Computed values

ZnBeO2 (space group I-42d); diffusion Monte Carlo on cohesion (with LDA's fixed nodes); E_coh (DMC) 4.95 eV atom⁻¹
AgHgAsS3 (space group Cc); evGW0; calculated energy gap 2.3 eV [observed: optical gap = 1.9 eV (at an unstated temperature)]
Ba2HfO4(001) slab (space group I4/mmm); r²SCAN (remark: on (001), O next to Ba, H to Ba and O); ΔE‡(H2O* dissociation, this run's XC functional) 0.03 eV; transition state energy E_TS of H2O cleavage (this trial's XC functional) -0.92 eV
Mg7In2 (space group P-31m); r²SCAN; elastic shear modulus 19 GPa; Young's modulus 51 GPa
Mn4FeGe3 (space group P-31m); r²SCAN; crystallographic density D_x 7.39 g/cm^3; E_compound − E_competing phases -6 meV/atom; E_coh 3.83 eV atom⁻¹; electronic density of states at the Fermi level N(E_F) 0.38 per eV per atom
Li2ZnGeO4 (space group Pc); r²SCAN; single-particle level of the hole polaron measured from the VBM 1.24 eV; STH binding energy 0.46 eV
K2TeSe3 (space group P21/c); r²SCAN; elastic shear modulus 6 GPa; Young's modulus 14 GPa
ZrNb2Fe9(11-26) slab (space group R-3m); r²SCAN; workfunction 4.2 eV
Tl2O3 (space group Ia-3); r2SCAN+rVV10; average volume per atom 15 Å³/atom [observed: volume = 14.65 Å³/atom (diffraction)]
Ni7PtSi8(001) slab (space group P-1), spin polarization neglected; r2SCAN+rVV10; surface energy γ 2.2 J m-2
NpRuGa2(112) slab (space group Cmcm); r²SCAN; H2O adsorption energy ΔE_ads in the molecular state from r2SCAN -0.91 eV
InGaSeS (space group R3m); r2SCAN+rVV10; heat of formation -0.7 eV atom⁻¹
cubic antiperovskite Ca3PbO(100) slab; r²SCAN (remark: may be polar); surface energy γ 1.0 J m-2
Pb15CrS48 (space group Cm); r2SCAN+rVV10; heat of formation -0.3 eV atom⁻¹
Ba2Ni2Zn (space group R-3m); r²SCAN; heat of formation -0.1 eV atom⁻¹
SrGa4O7 (space group C2/c); a calculation of effective masses (r2SCAN on HSE06's structure, without spin-orbit coupling); electron effective mass for density of states calculations 0.37 m_e; hole density-of-states effective mass 6.82 m_e; average hole effective mass 2.80 m_e; minimum interband spacing to the next-higher band over near-edge electron states 2.65 eV; smallest principal value of the conduction-band effective mass tensor 0.36 m_e; largest principal value of the conduction-band effective mass tensor 0.39 m_e
LiGe2Te3(203) slab (space group Pnma); r2SCAN+rVV10 (remark: perhaps lowered by a distortion); surface energy γ 0.3 J m-2
Cu2MoBr6(01-12) slab (space group R-3); r2SCAN+rVV10 (remark: perhaps lowered by a distortion); surface energy γ 0.2 J m-2
ZnBe2Te3(010) slab (space group Cc); band alignment in G0W0 (on r2SCAN's bands); IP (G0W0) 6.32 eV; G0W0 electron affinity of the most stable surface 3.12 eV
Sc6CuAl3 (space group P2_1/m); r²SCAN; B_0 76 GPa
Na2Ca3Si3O10 (space group C2/c); r²SCAN; elastic shear modulus 44 GPa; Young's modulus 113 GPa
NbPt8(100) slab (space group I4/mmm); r²SCAN; surface energy γ 2.2 J m-2
wurtzite SiC, substitutional palladium on the silicon site; r2SCAN, against HSE06's band edges; donor CTL below the CB minimum 1.99 eV; E_A − E_V 1.68 eV; deepest defect level measured from the nearest band edge 1.48 eV
Ni2RhS4 (space group Imma); r²SCAN; max. atomic moment 0.41 μB; magnetization 0.03 T; magnitude of the spin polarization at the Fermi level 4 %
S4N2 (space group P42nm); HSE; calculated energy gap 2.1 eV
Na4AgCl5 (space group Immm); r2SCAN+rVV10; calculated energy gap 3.3 eV
La2IrPd3Ge4(100) slab (space group P4mm); r²SCAN; surface energy γ 1.2 J m-2
Fe7Al3 (space group P4/mmm); r²SCAN; average volume per atom 12 Å³/atom
Zn8In7GeP8S8 (space group R3m); B3LYP (remark: the magnetic order is undecided); max. atomic moment 0.15 μB; magnetization 0.01 T
stannite Ag2CdGeSe4 (space group I-42m); HSE; calculated direct band gap 0.88 eV; calculated E_g^SOC 0.79 eV; crystallographic density D_x 5.58 g/cm^3; E_compound − E_competing phases -2 meV/atom
Bi15ScZr8O40 (space group P1); r²SCAN; largest principal effective mass of holes 2.55 m_e; splitting between the top two valence bands at the VBM 0.17 eV; minimum energy spacing between the highest and second-highest valence bands near the band edge 0.05 eV; depth of the highest opposite-spin valence state below the valence band maximum 0.00 eV
chalcopyrite CuGaTe2; HSE; calculated energy gap 1.4 eV [observed: band gap = 1.23 eV (chalcopyrite)]